Calculated properties

Within optB88-vdW, TiSi2O6 [C222] (at 5 GPa) is found to have a computed Eg of 4.34 eV. Within LDA, Ag₂S₄SnZn [I222] is found to have a computed Eg of 1.05 eV. carbon ditelluride [Pbcn] was studied in evGW0@r2SCAN, where its computed Eg equals 2.08 eV. InPd [Pm3̄m] was studied in HSEsol, where its computed Eg equals 0.00 eV. Experimentally, it has a band gap of 0 eV (B2, a metal, no gap). Within GGA-PBEsol, silver bismuth selenide [R3m] is found to have a computed Eg of 1.04 eV. In the lab, AgBiSe2 (P-3m1) shows a band gap of 0.6 eV (at an unstated temperature). PbRb₂Te₂ [Ibam] was studied in HSE06, where its computed Eg equals 1.92 eV. Within LDA, In₂MgN₄Sn [Pmm2] is found to have a computed Eg of 0.00 eV. Within HSE06+D3, NbSBr2 [C2] is found to have a computed Eg of 1.73 eV. Within HISS, Ni₆Ti₇ [R3̄m] is found to have a computed Eg of 0.00 eV. Within GGA-PBEsol, scheelite-type zirconium germanate is found to have a computed Eg of 3.91 eV. Within GGA-PBEsol, Al₃Ga₃N₄Sb₂ [P3m1] is found to have a computed Eg of 0.00 eV. Within r2SCAN+D3(BJ), AsHLi₂S₄ [P1] is found to have a computed Eg of 2.25 eV. Within HSE06, Ta₅Ti₂W [P4̄m2] is found to have a computed Eg of 0.00 eV. Within SG4, silica [P2₁/c] is found to have a computed Eg of 5.77 eV. In experiments on SiO2 (quartz, P3121), the band gap is 9.0 eV (approximate). CHf₃N₂Zr [R3m] (uniaxial strain ∥ [112̄0]: +4.5%, transverse dimensions constant) was studied in r²SCAN, where its computed Eg equals 0.00 eV. Y2Hf3N4 [P-3m1] (on the lattice of Sc2Hf3N4) was studied in HSEsol, where its computed Eg equals 0.00 eV. AsBIn₂P₂ [Cm] was studied in HSE06, where its computed Eg equals 0.72 eV. BaCuGe₂ [R3̄m] was studied in optB88-vdW, where its computed Eg equals 0.00 eV. Within HSE06, Cu₂S₂Se₂SiZn [Fmm2] is found to have a computed Eg of 2.01 eV. C₁₆H₁₁IO [P1] (at a pressure of 1 GPa) was studied in rVV10, where its computed Eg equals 1.79 eV. Within r²SCAN, Ag₃Ba₃Cd₂Ge₆In [F222] (sheared by +2.25% between the [010] and [100] axes) is found to have a computed Eg of 0.00 eV. Within HSE06, SrGe5Te6 [C2/m] (on the lattice of SrSn5Te6) is found to have a computed Eg of 1.19 eV. Au₆BiSc [P4/mmm] (cell parameters taken from ScPd₆Bi) was studied in AM05, where its computed Eg equals 0.00 eV. Zn2CdTe3 [Cmc21] was studied in HSE06, where its computed Eg equals 1.93 eV. CuLi₈ [C2/m] was studied in GGA-PBEsol, where its computed Eg equals 0.00 eV. CoFeLiO₃ [C2] was studied in HSE06, where its computed Eg equals 1.95 eV. Within GGA-PBEsol, BaCuH₆Ti [F4̄3m] (+1% strain applied along the [111] axis) is found to have a computed Eg of 0.00 eV. MoSe₄Sn [Cm] was studied in r2SCAN+rVV10, where its computed Eg equals 0.00 eV. GeLi₂S₄Sn [Cm] was studied in SCAN+rVV10, where its computed Eg equals 2.08 eV. Within HSE06, AgCu₂FrS₂ [C2/c] (atomic ordering with C2/c symmetry) is found to have a computed Eg of 2.85 eV. Within HSE06, S₃SeSn₇Te₃ [R3m] is found to have a computed Eg of 0.15 eV. Within evGW0@PBEsol, Br₂H₂Se₂TiZr [R3m] (-2.25% biaxial strain in (0001), no Poisson relaxation) is found to have a computed Eg of 2.68 eV.